DFT results

Within HSE06, Sb1 Sc1 Se3 (P6₃/m) is found to have a computed least direct gap of 1.71 eV.
Within r2SCAN+U, BaV4O11 (Cmc21) is found to have a computed least direct gap of 1.90 eV.
CaB6O4N4 (Pbcn) was studied in HSE06, where its computed least direct gap equals 6.06 eV, its density equals 2.48 g/cm³ and its energy above competing phases equals 30 meV/atom.
orthorhombic KAlO₂ was studied in HSE06, where its computed least direct gap equals 5.97 eV.
Cr1 Mn1 Nb1 O6 (P4₂nm) was studied in HSE06, where its computed least direct gap equals 2.48 eV.
zinc-blende GaN (F-43m) was studied in HSE06, where its computed least direct gap equals 2.97 eV and its computed band gap with spin-orbit coupling equals 2.96 eV. Measurements on GaN (F-43m) find a band gap of 3.3 eV (zincblende, 0 K) and a band gap of 3.3 eV (cubic).
Within HSEsol, BeGeN2 (Pmc21) is found to have a computed least direct gap of 4.95 eV, a density of 5.07 g/cm³ and an energy above competing phases of -162 meV/atom. Experiment gives it a band gap of 4.9 eV (powder, diffuse reflectance).
Al1 Lu1 O3 (Ia3̄) was studied in HSE06, where its computed least direct gap equals 6.41 eV.